Q: What does HSE06@PBE give for In2GaAlS6 (P-6m2, #187) (pressurized to 3 GPa)?
A: The calculated smallest direct gap is 1.510 eV.

Measurements on unstrained ZnS (F-43m) find a highest zone-centre phonon of 277.5 cm⁻¹ (16 K, Raman scattering).
Q: What does PET-MAD-S 1.6 (machine-learned potential) give for zincblende zinc monosulfide (F-43m, #216) (strained +0.75% in shear between [001] and [110]) (remark: without LO-TO splitting)?
A: The highest zone-center phonon is 278 cm⁻¹.